revPBE run on trigonal rubidium iron molybdate (RbFeMo₂O₈) (P-3m1, trigonal) finished: calculated band gap = 1.30 eV
AM05 run on perovskite sodium manganese trifluoride finished: elastic constant C33 = 89.4 GPa, elastic constant C44 = 21.3 GPa, elastic constant C66 = 25.5 GPa
PBE0 run on orthorhombic zinc germanium nitride (Pna2₁, orthorhombic) finished: calculated band gap = 3.98 eV [lab value: band gap = 3.2 eV]
PBE run on rhombohedral KAl₃S₂O₁₄H₆ (R-3m, rhombohedral) finished: formation energy = -1.82 eV per atom [lab value: formation enthalpy = -5169.7 kJ/mol (298.15 K)]
SCAN run on C40 niobium disilicide finished: volume = 14.5 Å³ per atom [lab value: volume = 14.60 Å³/atom (diffraction)]
r²SCAN+D4 run on α-arsenic finished: elastic constant C33 = 23.3 GPa, elastic constant C44 = 36.2 GPa, elastic constant C66 = 44.3 GPa [lab value: C33 = 58.7 GPa (single crystal, ultrasonic pulse echo), C44 = 22.57 GPa (295 K, quoted from Pace et al.), C66 = 50 GPa (single crystal, ultrasonic pulse echo)]
PBEsol, Reuss's bound at 300 K, on the crystal relaxed again in that run on cubic niobium iron antimonide (NbFeSb) (F-43m, cubic) finished: bulk modulus = 178 GPa
r²SCAN+rVV10 run on γ-indium monoselenide (R3m, rhombohedral) finished: volume = 29.4 Å³ per atom